1. Cu$_2$Ag$_3$ intermetallic (space group Immm): hybrid DFT (HSE06) calculated band gap 0.00 eV
2. PdNiIn3 (space group P3m1): PET-OMat-S (machine-learned potential) shear modulus (Hill average) 38.37 GPa, Young's modulus (Hill average) 100.6 GPa, elastic constant C11 128.0 GPa, elastic constant C12 66.68 GPa, elastic constant C13 60.38 GPa, elastic constant C33 175.0 GPa
3. BaPtSn$_3$ intermetallic (space group I4mm): AM05 volume 26.4 Å³ per atom
4. W2IrRh (space group Cmmm): DFT (r2SCAN) density of states within about 0.2 eV of the Fermi level 0.449 states/eV per atom, Drude plasma energy (mean over directions) 7.117 eV, resistivity times mean free path, ρλ (mean over directions) 8.289 10⁻¹⁶ Ω m²
5. chalcopyrite CuGaSe$_2$: MS-PBEl volume 22.2 Å³ per atom; vs observed: volume 21.76 Å³/atom (293 K, diffraction)
6. In3AlNSb3 (space group Cm): DFT (PBEsol) formation energy -0.06 eV per atom
7. ordered Mo$_{0.5}$W$_{1.5}$Ta (space group P2/m): BEEF-vdW volume 16.7 Å³ per atom
8. calcium bismuth bromide Ca$_2$BiBr (space group R-3m), +1% strain applied along the [0001] axis: r2SCAN+SOC volume 33.1 Å³ per atom
9. strontium vanadium oxide Sr$_2$V$_2$O$_7$ (space group C2/m): DFT (PBEsol) lowest optical phonon at the zone centre (negative if imaginary) 64.82 cm⁻¹, mean electronic relative permittivity 3.533, mean lattice thermal conductivity at 300 K 2.559 W/(m K), mean lattice thermal conductivity at 300 K with a single isotope of each element 2.562 W/(m K), long-wavelength refractive index (mean over directions) 1.880
10. zirconium carbide Zr$_3$C$_2$ (space group P-3m1), (11-20) in-plane biaxial strain of -1.5%: PET-MAD-S 1.6 (machine-learned potential) volume 15.6 Å³ per atom
11. TiMo3Se2Te6 (space group P3m1), +2% uniaxial strain along [1-100], other dimensions held: hybrid DFT (HSE06) calculated band gap 0.00 eV
12. strontium lead sulfide SrPb$_3$S$_4$ (space group R-3m), +0.5% strain applied along the [1-100] axis: DFT (r2SCAN) energy relative to the unstrained cell 0.136 meV/atom, uniaxial stress, positive in tension 0.327 GPa
13. NbMnPt$_2$ intermetallic (space group I4/mmm): hybrid DFT (HSE06) (remark: not the ground state; without LO-TO splitting) highest zone-center phonon 239 cm⁻¹
14. MgBe2SeS2 (space group Cc): CHGNet 0.3.0+D3(BJ) (machine-learned potential) volume 17.1 Å³ per atom
15. SbPO$_5$ (space group P4/nmm): DFT (PBEsol) (remark: doubtful) hole mass (harmonic mean over directions) 2.217 m_e
16. magnesium silver arsenide MgAgAs (space group P4/nmm): DFT (PBEsol) bulk modulus 77 GPa
17. barium sulfide BaS (space group R3m), in the SrS lattice: evGW0@PBEsol calculated band gap 3.15 eV; vs observed: unstrained BaS (NaCl structure, Fm-3m): band gap 3.81 eV (2 K, indirect, X-Gamma)
18. InSbS (space group P2$_1$/m), in the InAsS lattice: HISS calculated band gap 0.00 eV
19. scandium gallium aluminum nitride Sc$_4$GaAlN$_6$ (space group Amm2): DFT (PBEsol) bulk modulus 211 GPa
20. sodium indium tin oxide NaInSnO$_4$ (space group I-4): DFT (r2SCAN) (remark: doubtful) hole mass (harmonic mean over directions) 2.166 m_e
21. ordered Ga$_{0.6}$Al$_{0.4}$As$_{0.4}$Sb$_{0.6}$ (space group R3m): DFT (r2SCAN) formation energy -0.35 eV per atom
22. PdAlTe4 (space group P-1): DFT (PBEsol) volume 25.0 Å³ per atom
23. Fr$_2$AsOCl$_4$F (space group I4mm), -0.8% strain applied along the [001] axis: PET-MAD-S 1.6 (machine-learned potential) volume 27.4 Å³ per atom
24. ordered Zn$_{0.5}$Cd$_{0.5}$SnP$_{1.5}$As$_{0.5}$ (space group P1), (001) in-plane biaxial strain of +1%: LAK calculated smallest direct gap 1.114 eV
25. CdHg2ZnS4 (space group Cm), -1.5% uniaxial strain along [100]: Stillinger-Weber (force field) volume 23.5 Å³ per atom
26. scandium indium oxide Sc$_3$InO (space group Pm-3m): WC formation energy -1.59 eV per atom
27. Rb2Cs2ThO4 (space group C2/m): r2SCAN+D4 formation energy -2.22 eV per atom
28. Cd$_6$S$_5$Se (space group Pmm2): DFT (r2SCAN) formation energy -0.81 eV per atom
29. AuBiOS (space group Cmme): DFT (r2SCAN) formation energy -0.69 eV per atom
30. PtPdCu$_6$ intermetallic (space group P4/mmm): DFT (r2SCAN) volume 12.4 Å³ per atom
31. TaWMo intermetallic (space group Amm2): hybrid DFT (HSE06) density of states within about 0.2 eV of the Fermi level 0.389 states/eV per atom
32. ordered Hf$_{0.75}$Zr$_{0.25}$S$_2$ (space group P2/m): B3LYP calculated band gap 1.68 eV